Simulation summary

PET-OMat-S (machine-learned potential) predicts that nickel sulphide (Fm-3m, cubic) has a V/N of 13.2 Å^3/atom. In the lab, NiS (R3m) shows a volume of 13.96 Å³/atom (diffraction).

RPBE gives gallium monophosphide a V/N of 21.8 Å^3/atom. Experiment gives GaP (F-43m) a volume of 20.24 Å³/atom (diffraction).

MACE-MPA-0 (machine-learned potential) gives W4Mo3 (I4/mmm, tetragonal) a V/N of 15.9 Å^3/atom.

r2SCAN gives Lu4IrCuZn2 (R-3m, rhombohedral) a V/N of 19.6 Å^3/atom.

PET-OMAD-S (machine-learned potential) gives Nb2Cd3Sb2P2 (Cmm2, orthorhombic) a V/N of 24.3 Å^3/atom.

MACE-MPA-0+D3(BJ) (machine-learned potential) predicts that In4Te2SeS (Pm, monoclinic) has a V/N of 31.9 Å^3/atom.

Stillinger-Weber (force field) predicts that Cd2HgZn2Te5 (Cm) has a V/N of 31.6 Å^3/atom.

r2SCAN predicts that Ga4Al2PN5 (C2) has a V/N of 12.4 Å^3/atom.

r2SCAN predicts that beta-Ge3N4 (P63/m) has a V/N of 12.3 Å^3/atom.

PBE predicts that ordered Ga0.6Al0.4As (Imm2, orthorhombic) has a V/N of 23.8 Å^3/atom.

MACE-MPA-0 (machine-learned potential) predicts that MgZnCd2O4 (Cmc21, orthorhombic) has a V/N of 14.5 Å^3/atom.

PBEsol gives ordered Na0.125Li0.875F (Fm-3m, cubic) a V/N of 8.6 Å^3/atom.

MACE-MPA-0 (machine-learned potential) gives In3GaSe3S3 (P1) a V/N of 23.7 Å^3/atom.

optB88-vdW gives Ga4AlSbAs4 (Cm, monoclinic) a V/N of 25.2 Å^3/atom.

LDA gives HfSn3O8 (C2/m, monoclinic) a V/N of 12.0 Å^3/atom.

PET-OMat-S (machine-learned potential) predicts that In3AlB2P3Sb3 (P31m, trigonal) has a V/N of 24.1 Å^3/atom.

PBE+D3(BJ) predicts that tetrachlorotitanium (P2/c, monoclinic) has a V/N of 24.6 Å^3/atom. In experiments on TiCl4 (P21/c), the volume is 29.62 Å³/atom (150 K, diffraction).

SevenNet-l3i5 (machine-learned potential) gives NaLiNb4O10 (C2/m) a V/N of 12.7 Å^3/atom.

PBE+D4 predicts that elemental barium-I has a V/N of 62.9 Å^3/atom. As measured, Ba (Im-3m) has a volume of 63.44 Å³/atom (300 K, diffraction).

PBEsol gives CuPt-ordered InP0.5As0.5 (R3m, rhombohedral) a V/N of 26.8 Å^3/atom.

PET-OMat-S (machine-learned potential) predicts that SiO2 (C2221) has a V/N of 15.6 Å^3/atom. Measurements on SiO2 (C2221) find a volume of 15.08 Å³/atom (diffraction).

PBE predicts that YScAl3N5 (Imm2, orthorhombic) has a V/N of 10.6 Å^3/atom.

GFN1-xTB (tight binding) predicts that ordered Zr0.25Ti0.75O2 (P1, triclinic) (remark: doubtful: it relaxed to a cell whose proportions differ from the given one's by over 8%) has a V/N of 11.3 Å^3/atom.

EAM (force field) predicts that Ni2Al5 (R-3m, rhombohedral) has a V/N of 13.8 Å^3/atom.